DFT results

Formula & Symmetry & Functional & Remark & V/N [Å³ per atom] & observed \\
\hline
CrB-type YSi & - & RPBE & - & 22.2 & - \\
rhombohedral Bi2Se3 & R-3m & revPBE & it relaxed far from the starting structure & 39.9 & volume 28.38 Å³/atom (diffraction) \\
A15 Cr3Ga & - & r²SCAN+rVV10 & - & 14.1 & volume 12.58 Å³/atom (diffraction) \\
B1 AgF & - & B3LYP & - & 16.1 & volume 14.89 Å³/atom (diffraction) \\
NH6AsO4 & I-42d & rVV10 & - & 9.4 & volume 9.53 Å³/atom (diffraction) \\
BaB6 & Pm-3m & revTPSS & - & 10.9 & volume 11.11 Å³/atom (diffraction) \\
YRh2 & Fd-3m & MACE-MPA-0 (a learned potential that was trained on PBE), at its own relaxed structure and not DFT's & - & 18.2 & volume 17.56 Å³/atom (diffraction) \\
Cs2 Hg1 S8 Sn3 & P2_12_12_1 & RPBE & it relaxed far from the starting structure & 39.5 & volume 30.25 Å³/atom (293 K, diffraction) \\
A15 V3Si & Pm-3n & AM05 & - & 12.5 & volume 13.03 Å³/atom (diffraction) \\
C14 CaMg2 & - & revTPSS & - & 28.0 & volume 28.74 Å³/atom (293 K, diffraction) \\
cubic Laves phase TmPt2 & - & BEEF-vdW & - & 18.9 & volume 17.97 Å³/atom (diffraction) \\
c-In2O3 & - & r²SCAN & - & 13.1 & volume 12.94 Å³/atom (diffraction) \\
fersmite (CaNb2O6) & - & HSE & - & 12.6 & volume 12.41 Å³/atom (diffraction) \\
Ho1 Rh1 & Pm-3m & optB88-vdW & - & 19.6 & volume 19.26 Å³/atom (diffraction) \\
portlandite Ca(OH)2 & - & revPBE & - & 12.9 & volume 10.96 Å³/atom (diffraction) \\
PtPb & P63/mmc & rev-vdW-DF2 & - & 22.7 & volume 21.49 Å³/atom (diffraction) \\
cubic Rb2S & - & MACE-MPA-0 (a learned potential that was trained on PBE), at its own relaxed structure and not DFT's & - & 39.9 & volume 37.31 Å³/atom (diffraction) \\
La5Ge3 & P63/mcm & vdW-DF-cx & - & 29.2 & - \\
spinel CdIn2O4 & - & PBE0 & - & 13.9 & volume 13.75 Å³/atom (diffraction) \\
Ga1 Ti2 & P6_3/mmc & GGA-PBEsol & - & 15.6 & volume 16.15 Å³/atom (diffraction) \\
rock-salt ScN & - & MS2 & - & 11.3 & volume 10.94 Å³/atom (diffraction) \\
YbCl2 & Pbca & r²SCANh & - & 25.1 & volume 25.61 Å³/atom (diffraction) \\
bytízite (Cu3SbSe3) & - & MS2 & - & 20.1 & volume 20.70 Å³/atom (diffraction) \\
matlockite-type BiOI & - & HSE06+D3 & - & 23.2 & volume 24.16 Å³/atom (diffraction) \\
Na1 P2 S6 Sm1 & P2_1/c & SCAN & - & 22.0 & volume 21.80 Å³/atom (diffraction) \\
Ge3 Na1 P3 & Pmc2_1 & r²SCAN & - & 22.7 & volume 22.51 Å³/atom (93 K, diffraction) \\
PbO & P4/nmm & r²SCAN & - & 21.2 & volume 19.84 Å³/atom (diffraction) \\
Er2CdS4 & Fd-3m & rVV10 & - & 25.4 & volume 24.42 Å³/atom (diffraction) \\
AlB2-type CrB2 & P6/mmm & r²SCAN0 & - & 8.0 & volume 7.82 Å³/atom (diffraction) \\
S1 Se1 Zr1 & P3m1 & RPBE & it relaxed far from the starting structure & 32.8 & - \\
TaV2 Laves phase & Fd-3m & revPBE+D3 & - & 14.3 & volume 15.29 Å³/atom (diffraction) \\
In3 Lu5 & P6_3/mcm & rVV10 & - & 27.2 & - \\